HSE06 gives KLi4CuO2Se [P4/mmm] a volume per atom of 17 Å3/atom.
HISS+SOC predicts that TaNbSi [Fmmm] has a volume per atom of 16 Å3/atom.
r2SCAN gives Ca1 Cu2 S4 Si1 [I-42m] (+1.6% uniaxial strain along [100]) a volume per atom of 20 Å3/atom.
HISS predicts that Cu2 In2 S3 Te1 [C2] has a volume per atom of 23 Å3/atom.
PBEsol gives Zr2Ni2Si [Immm] a volume per atom of 15 Å3/atom.
PET-MAD-S 1.6 (machine-learned potential) gives Ag1 Cl3 Mg1 [P-31m] (+1.2% biaxial strain in the (11-20) plane) a volume per atom of 24 Å3/atom.
PET-OMat-S (machine-learned potential) predicts that As2 P1 Sc6 Se3 [C2/m] (-1.2% uniaxial strain along [100]) has a volume per atom of 20 Å3/atom.
optB88-vdW gives As2 Si2 Ta1 V1 [P4mm] a volume per atom of 16 Å3/atom.
HSE06 gives Ba1 Sn1 Te2 [R-3m] a volume per atom of 38 Å3/atom.
r2SCAN predicts that K2Na2OSe [P4mm] has a volume per atom of 22 Å3/atom.
HSE06 gives Ag1 Pd4 Pt4 Zn1 [C2/m] a volume per atom of 15 Å3/atom.
r2SCAN+D3(BJ) predicts that HfPt2Se6 [R-3] has a volume per atom of 23 Å3/atom.
HSE12s gives C4 Hf1 Sn2 Ti1 [P3m1] a volume per atom of 15 Å3/atom.
rigid-ion Morse (force field) gives pyrochlore scandium disilicate (at 8 GPa) a volume per atom of 9 Å3/atom. Measurements on Sc2Si2O7 (C2/m) at ambient pressure find a volume of 11.47 Å³/atom (diffraction).
PBEsol gives beta-Mg2P2O7 [C2/m] a volume per atom of 11 Å3/atom. Experiment gives it a volume of 10.69 Å³/atom (diffraction).
PBEsol predicts that Cu1 Ni1 Pt1 Sc1 [Pmmm] has a volume per atom of 14 Å3/atom.
HSE06 gives Co3 Ru1 Y2 [R-3m] a volume per atom of 17 Å3/atom.
r2SCAN+SOC gives Pt2Si [P4/nmm] a volume per atom of 15 Å3/atom. When Pt2Si (I4/mmm) is measured, the volume is 15.49 Å³/atom (diffraction).
PET-OMAD-S+D3(BJ) (machine-learned potential) predicts that Ga2 Mg1 N4 Si1 [I-42m] has a volume per atom of 11 Å3/atom.
PBEsol gives In5 N1 P4 [R3m] (+3% uniaxial strain along [0001]) a volume per atom of 24 Å3/atom.
PET-OMAD-S (machine-learned potential) gives CsIn4Br5 [I4/m] a volume per atom of 36 Å3/atom.
MS-B86bl predicts that LaYPt2 [Amm2] (+1.6% biaxial strain in the (001) plane) has a volume per atom of 24 Å3/atom.
r2SCAN0 gives ordered Sn0.25Si0.75 [C2/m] a volume per atom of 23 Å3/atom.
rMS-RPBEl predicts that Br5 K2 P1 [C2] has a volume per atom of 47 Å3/atom.